Computed values

| crystal | space group | case | measured | method | computed band gap [eV] |
|---|---|---|---|---|---|
| Ga1 O3 Sc1 | No. 140 | - | - | GGA-PBEsol | 0.0 |
| ordered Sb2Se0.5Te2.5 | No. 1 | +1% isotropic strain within the (010) plane | - | HSE06 | 0.4 |
| Mg1 O6 Sc2 Zr1 | No. 123 | - | - | GGA-PBEsol | 0.0 |
| ScMn6Sn3Si3 | P-6m2 | +2.4% biaxial strain in the (0001) plane, other dimensions held | - | GGA-PBEsol | 0.0 |
| 2H-SnS2 | No. 164 | +1.6% (0001) biaxial strain, out-of-plane dimension fixed | unstrained SnS2 (P-3m1): band gap = 2.34 eV (indirect absorption edge at 5-300 K) | GW (G0W0 from LDA) | 2.0 |
| Ge1 Sc2 Se2 Te2 | - | sheet | - | HSE06 | 0.0 |
| ordered Ba0.5Ca0.5H2 | No. 31 | - | - | PBEsol+D3(BJ) | 2.1 |
| Ti2GeO6 | C222 | on the lattice of Ti2SnO6 | - | HSE06 | 4.6 |